Simulation summary

In5P2As3 [R3m, rhombohedral] was studied in PET-MAD-S 1.6+D3(BJ) (machine-learned potential) (remark: without LO-TO splitting), where its top optical phonon equals 328 cm⁻¹.
A neutral vacant oxygen site (Va_{O}) in tin dioxide [P3221, trigonal] (supercell of 27 atoms, under tin-rich conditions) was studied in DFT (r2SCAN), where its defect formation energy equals 0.17 eV.
Within DFT (PBEsol), chalcopyrite copper gallium diselenide [I-42d, tetragonal] is found to have a volume of 21.7 Å³ per atom. Experiment gives it a volume of 21.76 Å³/atom (293 K, diffraction).
Within DFT (PBEsol), a neutral Al vacancy (site 2 of 2) in InAl4N5 [R-3m] (40-atom cell) is found to have a calculated widest gap near the Fermi level of 2.634 eV and a calculated gap between filled and empty levels of 0.000 eV. When Al0.8In0.2N (alloy, P63mc) is measured, the band gap is 4.44 eV (film, in the basal plane, 300 K, spectroscopic ellipsometry).
A neutral Sn-on-S antisite (site 2 of 5) in Zr2Sn2S7Se [Cm] (24-atom cell, from the pure elements) was studied in DFT (PBE), where its defect formation energy equals 0.37 eV.
Within DFT (PBE), fluorine replacing oxygen (F_{O}) in potassium tantalum bismuth oxide (K2TaBiO6) [Fm-3m, cubic] (site fraction 1/18) (remark: doubtful) is found to have a net spin moment of the cell of 0.443 μB and a largest spin moment on one atom of 0.088 μB.
a dinickel germanide(100) slab [Pnma, orthorhombic] (5.2 Å thick film) was studied in DFT (PBE), where its density of states within about 0.2 eV of the Fermi level equals 0.846 states/eV per atom.
Neutral tellurium on the tungsten site (Te_{W}) (next to 6 Se) in Ta2W2Se5Te3 [P3m1, trigonal] (pure-element reservoirs, 36-atom supercell) was studied in optB88-vdW (remark: doubtful: it includes the strain energy of another functional's geometry), where its defect formation energy equals 4.16 eV.
Aluminum replacing silicon (Al_{Si}) (next to 4 Si and 8 Ti) in Ti4Si3Ge [Fmmm, orthorhombic] (dopant: Al, 16.7%) was studied in DFT (r2SCAN), where its density of states within about 0.4 eV of the Fermi level equals 0.558 states/eV per atom.
Within DFT (r2SCAN), Be8SbTe7 [Fmm2, orthorhombic] (near configuration) is found to have a shortest distance between the two Sb atoms of 3.308 Å.
Within DFT (PBEsol), the (010) face of alumotantite (aluminum tantalate) (16.9 Å thick film) is found to have a calculated smallest direct gap of 3.278 eV.
Within DFT (PBE), the (10-10) surface of WAl5 [P6322] (4.2 Å film) is found to have a work function of 4.47 eV.
MoVS2Se2 [P3m1, trigonal] was studied in PBE+D3(BJ), where its lattice constant a equals 3.213 Å and its lattice constant c equals 12.20 Å.
Within PBEsol+D3(BJ), germanium replacing arsenic (Ge_{As}) in Al2AsSb [P-4m2, tetragonal] (site fraction 1/8) (remark: doubtful: it includes the strain energy of another functional's geometry) is found to have a substitution energy of 1.37 eV.
Within PBE+D4, the (11-20) surface of MgCdSSe [R3m] (8.3 Å film) (remark: doubtful: it includes the strain energy of another functional's geometry) is found to have a surface energy of 0.56 J/m².
Within DFT (PBEsol), zirconium molybdenum nitride (ZrMoN2) [P-6m2, hexagonal] is found to have a bulk modulus of 301 GPa.
aluminum [R-3m, rhombohedral] was studied in DFT (PBEsol), where its density of states within about 0.4 eV of the Fermi level equals 0.250 states/eV per atom.
The (10-11) surface of AuCu4 [R-3m] (9.2 Å film) was studied in MACE-MPA-0 (machine-learned potential), where its surface energy equals 1.01 J/m². When Cu0.8Au0.2 (alloy) is measured, the mean surface energy is 1.16 J/m² (1123 K).
cinnabar mercury telluride was studied in DFT (PBE), where its lattice constant a equals 4.740 Å, its lattice constant c equals 10.41 Å, its density equals 8.075 g/cm³, its mean distance to the nearest neighbour equals 2.744 Å and its shortest distance between two atoms equals 2.744 Å. As measured, HgTe (F-43m) has a density of 8.079 g/cm³ (single crystal, 290 K).
Within DFT (PBEsol), LaBi3Sc2Al2O12 [P-4] is found to have a volume of 11.8 Å³ per atom.
A 2D sheet of Sn3S4Se2 [Cm, monoclinic] (number of layers: 2) was studied in PET-OMat-S+D3(BJ) (machine-learned potential), where its cleavage energy equals 0.35 J/m².
Within DFT (PBE), an intermetallic NiPd(11-20) slab [R-3m, rhombohedral] (5.3 Å thick film) is found to have a surface energy of 1.87 J/m².
galena (lead sulfide) [Fm-3m, cubic] was studied in DFT (PBE), where its volume equals 27.1 Å³ per atom. In experiments on it, the volume is 26.06 Å³/atom (250 K, diffraction).
Within DFT (PBEsol), wurtzite aluminum nitride is found to have a calculated smallest direct gap of 3.998 eV. As measured, it has a band gap of 6.02 eV.
Hafnium replacing tantalum (Hf_{Ta}) in intermetallic TaMo4 [I4/m, tetragonal] (site fraction 1/5) was studied in DFT-LDA (remark: doubtful), where its substitution energy equals 0.10 eV.
a C40 niobium disilicide(0001) slab [P6222, hexagonal] (8.8 Å thick film) was studied in DFT (PBEsol), where its surface energy equals 2.50 J/m².
Within SevenNet-l3i5 (machine-learned potential), a neutral vacant nitrogen site (Va_{N}) (next to 3 Ga and 1 In) in indium gallium nitride (InGaN2) [R3m, rhombohedral] (pure-element reservoirs, 28-atom supercell) is found to have a defect formation energy of 2.77 eV.
Antimony replacing tellurium (Sb_{Te}) in Cd3ZnSe3Te [P3m1, trigonal] (site fraction 1/4) was studied in DFT (PBEsol) (remark: doubtful: the moment doesn't fit the electron count, so bands are partly filled on this k-mesh), where its net spin moment of the cell equals 0.557 μB and its largest spin moment on one atom equals 0.107 μB.
The (010) face of titanium niobium silicide (TiNbSi4) [Amm2, orthorhombic] (3.5 Å thick film) was studied in DFT (PBEsol), where its density of states within about 0.2 eV of the Fermi level equals 0.966 states/eV per atom.
Within HSE06+D3(BJ), gamma-copper(I) iodide is found to have a calculated smallest direct gap of 2.695 eV. In experiments on it, the band gap is 2.95 eV (298 K).
Within DFT (PBE), the (001) surface of Ni2Cu3 [Immm] (19.0 Å film) is found to have a density of states within about 0.2 eV of the Fermi level of 1.026 states/eV per atom and a largest spin moment on one atom of 0.387 μB.
Within LAK, a neutral vacant oxygen site (Va_{O}) (site 3 of 3) in Mg4H2O5 [P-3m1, trigonal] (pure-element reservoirs, 44-atom supercell) (remark: doubtful: it includes the strain energy of another functional's geometry) is found to have a defect formation energy of 7.42 eV.